[PBEsol] WC-type NbN (P-6m2), (11-20) surface, 8.8 Å film: mean distance to the closest neighbouring atom = 2.141 Å, film thickness (nucleus to nucleus) = 7.152 Å, minimum nearest-neighbour distance = 2.043 Å
[LDA] K3BaSe2Cl (P4/mmm), I substituting for Cl, 1 in 4 (remark: doubtful: it includes the strain energy of another functional's geometry): substitutional energy = 1.0 eV
[SevenNet-l3i5 (machine-learned potential)] orthorhombic Sn2Ge2Hf3SiO16 (Pmm2): max. Γ phonon freq. (computed cell) = 834.2 cm^-1, alloy formation enthalpy from the Imm2 parent compounds SnGeSi2O8 and SnGeHf2O8 = 30.08 meV per atom
[PBE] hexagonal H4NF (P6_3mc), O-for-F substitution (O_F), dopant: O, 25%: total spin magnetic moment of the cell = 1 μ_B, largest single-site spin moment (m_max) = 0.813 μ_B
[PET-OMat-S (machine-learned potential)] cubic KNa (Pm-3m): volume = 54 Å3/atom
[r2SCAN] B2 MnPd (Pm-3m) (remark: not the ground state): density of electronic states g(E) within roughly 0.2 eV on either side of the Fermi level = 0.495 states/eV per atom, spin polarisation near the Fermi level = -46.82 %, largest single-site spin moment (m_max) = 4.101 μ_B; vs lab value: MnPd (P4/mmm): ordered moment 4.4 μB (for Mn, neutron diffraction)
[PET-OMat-S (machine-learned potential)] InGa4As5 (R3m) (remark: without LO-TO splitting): highest-frequency Γ mode without LO–TO splitting = 255 cm^-1
[PBE] CsCl-type TiZn (remark: doubtful: it includes the strain energy of another functional's geometry): formation energy from the elements = -0.2 eV/atom
[PBEsol] matlockite (PbFCl), (100) face, slab thickness = 10.2 Å: calculated minimum direct band gap = 3.540 eV; vs lab value: bulk PbFCl (P4/nmm): band gap 5.2 eV (single crystal, reflection spectroscopy)
[PBE] WSeTe, neutral W antisite on the Te site (W_Te) in a sheet, 36-atom host supercell: calculated energy separation between the highest filled and lowest empty states = 0.000 eV
[MACE-MPA-0 (machine-learned potential)] trigonal CaH12O6Br2 (P321), neutral native Br interstitial (Br_i), 42-atom host supercell, chemical potentials taken from the elemental phases: formation energy = 0.6 eV
[r2SCAN] half-Heusler ScNiSb(110) surface, slab thickness = 6.4 Å: calculated E_gap = 0.0 eV; vs lab value: bulk ScNiSb (F-43m): band gap 0.38 eV (Arrhenius fit of resistivity)
[LDA] Cd3Zn5S8 (Pm): directionally averaged hole effective mass (harmonic mean) = 0.400 mₑ
[PBE] tetragonal zirconium titanate (I-4m2), Si-for-Ti substitution (Si_Ti), on 1 of 5 sublattice sites: lattice parameter along the a axis = 3.888 Å, unit-cell parameter c = 10.14 Å, avg. dopant–NN distance (6 neighbors) = 1.845 Å, ΔV_atom/V_atom = -2.234 %
[PBE] trigonal Sn2SiGe3(11-20) surface (P3m1), 8.4-Å-thick slab passivated with hydrogen: conduction band minimum below the vacuum level = 3.6 eV
[PW91] rhombohedral TaSiC2 (R3m), neutral H interstitial defect (H_i), 28-atom host supercell: density of electronic states g(E) within roughly 0.4 eV on either side of the Fermi level = 0.317 states/eV per atom
[PBEsol] CdAg (P-6m2): density of electronic states g(E) within roughly 0.2 eV on either side of the Fermi level = 0.309 states/eV per atom, mean Fermi velocity ⟨vF⟩ = 12.28 10⁵ m/s
[PBE] monoclinic Ga2BAs3 (Cm), neutral As vacancy (V_As) (next to 1 B), 30-atom host supercell: calculated max. energy gap near EF = 0.274 eV, calculated energy separation between the highest filled and lowest empty states = 0.000 eV
[PBEsol] cubic aluminum nitride (F-43m): bulk modulus B0 = 202 GPa; vs lab value: AlN (P63mc): bulk modulus 201 GPa
[LDA] monoclinic In4AlSb5 (Cm), Ge-for-In substitution (Ge_In) (site 1 of 4), on 1 of 12 sublattice sites (remark: doubtful: it includes the strain energy of another functional's geometry): substitutional energy = 0.8 eV
[PET-OMat-S (machine-learned potential)] cubic ruthenium (Fm-3m): volume = 14 Å3/atom; vs lab value: Ru (P63/mmc): volume 13.55 Å³/atom (diffraction)
[r2SCAN] cementite-type Pd3P, As-for-P substitution (As_P), on 1 of 8 sublattice sites: substitutional energy = 0.7 eV
[PET-OMat-S (machine-learned potential)] rhombohedral InScZnO4 (R3m), neutral Zn vacancy (V_Zn), 49-atom host supercell, chemical potentials taken from the elemental phases: formation energy = 5.3 eV
[SevenNet-0 (machine-learned potential)] PtCuSn2 (P-6m2), neutral Cu vacancy, 32-atom cell, from the pure elements: formation energy = 0.4 eV
[PBEsol] HfZrC2 (P4/mmm), neutral Zr-on-Hf antisite, 32-atom cell: mean outward NN displacement Δr around the defect = 0.013 Å, maximum displacement of a host atom from its unrelaxed position = 0.013 Å
[revPBE+D3(BJ)] tetragonal cerium dioxide(100) surface (I4_1/amd), slab thickness = 6.4 Å (remark: doubtful: it includes the strain energy of another functional's geometry): γ_surf = 0.8 J/m2; vs lab value: CeO2 (Fm-3m): mean surface energy 0.86 J/m² (surface enthalpy, hydrated surface, averaged over facets, calorimetry on nanoparticles)
[HSE06@PBE] wurtzite magnesium telluride(10-10) surface, slab thickness = 4.0 Å: calculated minimum direct band gap = 3.646 eV; vs lab value: bulk MgTe (β, wurtzite, P63mc): band gap 3.49 eV (direct)
[PET-MAD-S 1.6 (machine-learned potential)] YScAs2 (P4/mmm), (110) surface, 8.4 Å film: γ_surf = 0.7 J/m2
[PBEsol] CuAu-ordered InAlAs2, neutral Li interstitial defect (Li_i), 32-atom host supercell, chemical potentials taken from the elemental phases (remark: doubtful: it includes the strain energy of another functional's geometry): formation energy = 0.2 eV
[PBEsol] FeAs2 (Pnnm), neutral Ar interstitial, 24-atom cell, Fe-rich: formation energy = 8.5 eV
[PET-MAD-S 1.6 (machine-learned potential)] tetragonal AgCuSn (I4/mmm): GH = 14.38 GPa, modulus of elasticity (Hill average) = 40.66 GPa, elastic stiffness c11 = 104.6 GPa, elastic stiffness c12 = 49.35 GPa, elastic stiffness c13 = 69.00 GPa, elastic stiffness c33 = 140.5 GPa
[PBEsol] hexagonal LuLa (P-6m2): Debye temperature (elastic) = 152.4 K